Simulation summary

| Formula | Space group | Case | lab value | Method | Remark | Result |
|---|---|---|---|---|---|---|
| Sc₃YB₂N₆ | Cm | (100) plane strained biaxially by -1% | - | GGA-PBEsol | - | lattice parameter a 12.24 Å; lattice parameter b 3.598 Å; length of lattice vector c 7.951 Å; density ρ 3.196 g cm⁻³; mean NN distance 1.682 Å; minimum first-shell coordination distance d_min of B 1.325 Å |
| monoclinic ZrO₂ | P2₁/c | - | - | GGA-PBEsol | doubtful: the differences between the cells may be largely numerical noise or rounding | direction-averaged hole mass m_h (harmonic mean) 2.381 m0 |
| As2Te3 | - | sheet | - | PBE+D3(BJ) | - | IP 4.72 eV |
| MnFe₄B₂Si | I4/mcm | - | MnFe4B2Si (alloy, tetragonal Cr5B3 type, I4/mcm): saturation moment per atom = 1.065 μB (5 K, SQUID magnetometry) | GGA-PBE | - | net magnetization 1.05 μB per atom |
| Ga₂Al₂AsP₃ | Fmm2 | +2% uniaxial deformation along [010] | - | rSCAN | doubtful | effective mass of electrons 0.19 m0 |
| TiAlN₂ | R3m | - | - | GGA-PBE | - | minimum optical phonon frequency ω_min at the Γ point (imaginary modes negative) 189.4 1/cm |
| HfCl₄ | P2/c | +1% strain along [001], no Poisson relaxation | - | LDA | doubtful: the differences between the cells may be largely numerical noise or rounding | direction-averaged hole mass m_h (harmonic mean) 1.624 m0 |
| Sr₂ZrTiO₆ | P4/mmm | - | - | WC | - | calculated E_gap 2.30 eV |